DFT results

Nd3Th4N7 (R3) was studied in DFT (r2SCAN), where its minimum plasma energy over polarizations equals 4.72 eV, its second-largest principal plasma energy ħω_p as a fraction of the largest equals 1, its α_sol (flat surface) equals 42 %, its visible light transmittance of a film 10 nm thick equals 89 %, its localized surface plasmon resonance quality factor −ε1/ε2 at 633 nm equals 1.30 and its reflectance (633 nm) equals 53 %.
Within full matrix elements in PBEsol, on HSE06's bands, BeAlPTe (R3m) (carriers: electrons) is found to have a μn computed using full matrix elements of 480 cm² V⁻¹ s⁻¹.
Within hybrid DFT (HSE06), K2Cd2W2Te4I3Cl3 (R3) is found to have a theoretical E_gap of 1.28 eV.
As measured, B2O3 (P3121) has a volume of 9.05 Å³/atom (diffraction). Within HSE06+D3, B2O3 (P212121) is found to have a volume per atom of 11.5 Å³ per atom.
Within r2SCAN+rVV10, PtSiS3 (100) (C2/m) is found to have a surface energy γ of 0.17 J/m2.
MnCu3 (Pm-3m) was studied in r2SCAN, Reuss's bound at 300 K, where its r2SCAN-calculated K_Reuss at 300 K equals 126.9 GPa.
LiIn4Se5 (P-3m1) was studied in DFT (r2SCAN), where its ΔEf equals -0.79 eV atom⁻¹.
OsSn2 (Cmce) was studied in DFT (r2SCAN), where its volumetric mass density equals 11.33 g/cm^3, its signed distance to the hull of all other phases (positive above) equals 208 meV/atom, its cohesive energy equals 4.67 eV atom⁻¹ and its N(EF) equals 0.07 per eV per atom.
Ti3TaN4 (Pm-3m) was studied in DFT (r2SCAN), where its bulk modulus B0 equals 313 GPa.
Fe3Cr3W8N16 (R-3m) was studied in hybrid DFT (HSE06), where its theoretical E_gap equals 0.00 eV.
ordered In0.5Al0.5Sb (I-42d) was studied in hybrid DFT (HSE06), where its theoretical smallest direct band-gap energy Eg,dir equals 1.33 eV.
Within DFT (r2SCAN), ScRuZnH6 (F-43m) is found to have a volume per atom of 7.8 Å³ per atom.
SnTe2 (01-12) (P-3m1) was studied in r2SCAN+rVV10, where its surface energy γ equals 0.24 J/m2.
Within r2SCAN+rVV10, Bi4As3Te (Pm) is found to have a volume per atom of 29.3 Å³ per atom.
Within r2SCAN+rVV10, Tb5BS4 (I4/m) is found to have a shear elastic modulus of 66 GPa and a Young modulus of 162 GPa.
Within DFT (r2SCAN), Ti4SiC3 (01-18) (R-3m) is found to have a surface energy γ of 1.73 J/m2.